Computed values

| formula | space group | theory | result | experiment |
|---|---|---|---|---|
| Sc5Ge2 | Ibam | DFT-r2SCAN | magnetic moment 0.41 μB per atom | - |
| sodium metaborate | I-42d | DFT-r2SCAN | volume 8.4 Å³ per atom | NaBO2 (R-3c): volume 11.08 Å³/atom (diffraction) |
| TcMn2O6 | P-31m | DFT-r2SCAN | density 5.84 g/cm³; energy above competing phases -4 meV/atom; cohesive energy 5.21 eV/atom | - |
| AlN | Fd-3 | DFT-r2SCAN | magnetic moment 0.00 μB per atom | - |